First-principles data

Q: What does r2SCAN-L give for A15 Nb3Pt in Pm-3n?
A: The volume is 17.4 A^3/atom.
In the lab, it shows a volume of 17.13 Å³/atom (diffraction).

Q: What does SevenNet-l3i5 (machine-learned potential) give for Al1 Mo4 W1 in C2/m, no. 12 (+1% (001) biaxial strain)?
A: The volume is 15.9 A^3/atom.